Computed values

| Formula | Space group | Case | experiment | Theory | Remark | Result |
|---|---|---|---|---|---|---|
| Ga3Fe | P4_2/mnm | - | formation enthalpy -99.2 kJ/mol (powder, 298 K, direct synthesis calorimetry) | LDA | doubtful: it includes the strain energy of another functional's geometry | formation enthalpy -0.24 eV/atom |
| Mg | - | thin (10-11)-oriented layer, about 11 Å thick, with Zn for the outermost Mg | - | PBE+D3(BJ) | - | work function Φ 3.75 eV |